First-principles data

compound, symmetry, case, measured, functional, remark, result
rhombohedral Mo3Co3Al2, #155, "(10-10) facet, 4.0 Å film", -, MACE-MPA-0 (machine-learned potential), -, surface energy 2.09 J/m²
orthorhombic Mn3ZnF8, #21, "point defect V_F^0 (site 3 of 3), 36-atom cell", -, r2SCAN+rVV10, not the ground state, net spin moment of the cell 44 μB; largest spin moment on one atom 4.437 μB
hexagonal MgYAl, #189, "(10-10) facet, 6.3 Å film", -, HSE12s, doubtful: it includes the strain energy of another functional's geometry, surface energy 1.41 J/m²
monoclinic Y6C2NTe3, #12, -, -, SOGGA, doubtful: it includes the strain energy of another functional's geometry, energy of formation -1.11 eV per atom
orthorhombic ScVO4, #63, "point defect Sn_V, 1 in 6", "undoped ScVO4 (I41/amd): optical gap = 3.49 eV (77 K, lowest band of the luminescence excitation spectrum)", DSH, -, calculated widest gap near the Fermi level 3.225 eV; calculated gap between filled and empty levels 1.139 eV; net spin moment of the cell 1 μB; largest spin moment on one atom 0.490 μB
triclinic CaHBr2, #2, "point defect I_Br (site 2 of 2), 1 in 16", -, HSE06, -, lattice constant a 4.299 Å; lattice constant b 7.449 Å; mean distance from the doped site to its 3 nearest neighbours 3.141 Å
Hf5C4N, I4/m, "(001) surface, 4.6 Å film", -, optPBE-vdW, -, work function 2.98 eV
tetragonal ordered Sn0.0625Si0.4375Ge0.5, #111, "point defect V_Si^0 (site 1 of 4), 32-atom cell, from the pure elements", -, PET-OMat-S (machine-learned potential), -, defect formation energy 2.23 eV
TlSO2F, P21/m, -, -, HSE06, -, density 4.684 g/cm³; mean distance to the nearest neighbour 1.817 Å; lattice constant a 4.761 Å; lattice constant b 6.106 Å; lattice constant c 7.269 Å; β of the conventional cell 105.3 °
triclinic Sn2Si4C3Ge3, #1, "point defect Sn_Ge^0 (next to 3 Si and 1 Sn), 24-atom cell, from the pure elements", -, PET-OMat-S (machine-learned potential), -, defect formation energy 0.92 eV
monoclinic Co2Pt3Ni4, #12, -, -, PET-OMat-S (machine-learned potential), -, shear modulus (Hill average) 88.78 GPa; Young's modulus (Hill average) 230.9 GPa; Poisson's ratio (Hill average) 0.301; longitudinal speed of sound in a polycrystal 4.753 km/s; transverse speed of sound in a polycrystal 2.538 km/s; elastic Debye temperature 363.2 K
Zn7Al, I4/mmm, -, -, r2SCAN+D3(BJ), -, volume 14.2 Å³ per atom
orthorhombic TaPd2, #71, "point defect Ti_Ta, 1 in 9", -, r2SCAN, -, lattice constant a 2.896 Å; lattice constant b 3.797 Å; lattice constant c 8.457 Å; mean distance from the doped site to its 12 nearest neighbours 2.793 Å; change in volume per atom -0.230 %
monoclinic Cu2I3, #9, "(010) facet, 12.3 Å film", -, r2SCAN+SOC, -, work function 5.81 eV
tetragonal Co4Cu5, #139, -, -, PBEsol, -, calculated band gap 0.00 eV
orthorhombic SrNi2Ga2, #70, "(001) facet, 9.4 Å film", -, r2SCAN, -, work function 3.50 eV
Ni5PdSi3, Amm2, -, -, r2SCAN, -, density 7.830 g/cm³; mean distance to the nearest neighbour 2.305 Å; lattice constant a 2.903 Å; lattice constant b 11.02 Å; lattice constant c 6.419 Å; mean distance from Pd to its 4 nearest neighbours 2.381 Å
monoclinic Ca3V2O8, #12, -, -, PBEsol, -, lattice constant a 9.836 Å; lattice constant b 5.474 Å; lattice constant c 6.777 Å; β of the conventional cell 114.1 °
monoclinic MgCd2ZnTe4, #6, "point defect Al_Zn, 1 in 4", -, HSE06, -, calculated widest gap near the Fermi level 1.557 eV; calculated gap between filled and empty levels 0.000 eV
rhombohedral FeNi6, #148, -, -, PBEsol, -, lowest optical phonon at the zone centre (negative if imaginary) 188.6 cm⁻¹
YFeCo3B, P6/mmm, "C substituting for B, 1 in 6", -, PBEsol, -, substitution energy 0.67 eV
tetragonal TiNb5Mo4Co2, #107, -, -, r2SCAN, -, volume 15.7 Å³ per atom
tetragonal Ta2W2VC5, #139, "(110) facet, 8.7 Å film", -, PBEsol, -, density of states within about 0.2 eV of the Fermi level 0.499 states/eV per atom
Sr2NiAuN, P4/mmm, "neutral H interstitial, 30-atom cell", -, r2SCAN, -, density of states within about 0.4 eV of the Fermi level 0.480 states/eV per atom
MgSc2N, P63/mmc, "(10-10) surface, 13.9 Å film", -, r2SCAN+rVV10, -, density of states within about 0.2 eV of the Fermi level 0.876 states/eV per atom
trigonal Ga4B2As5Sb, #156, -, -, PET-OMat-S (machine-learned potential), -, energy of formation 0.03 eV per atom
trigonal ZrSn2S6, #162, "sheet, 2 layers", -, mTASK, -, mean electron mass 0.42 electron masses
tetragonal LaRuIrP2, #129, -, -, PET-OMAD-S (machine-learned potential), without LO-TO splitting, top optical phonon 359 cm⁻¹
monoclinic MgCd2ZnO4, #12, "(010) facet, 6.3 Å film", -, MACE-MPA-0 (machine-learned potential), -, surface energy 1.16 J/m²
orthorhombic WP2, #36, "(100) facet, 6.3 Å film", -, r2SCAN+SOC, doubtful: it includes the strain energy of another functional's geometry, surface energy 2.47 J/m²
monoclinic TiNi2Al5, #10, "point defect In_Al (site 3 of 4), 1 in 20", -, LDA, -, density of states within about 0.4 eV of the Fermi level 0.626 states/eV per atom
thortveitite-type In2Si2O7, -, -, -, HSE06, -, calculated widest gap near the Fermi level 4.745 eV; calculated gap between filled and empty levels 4.745 eV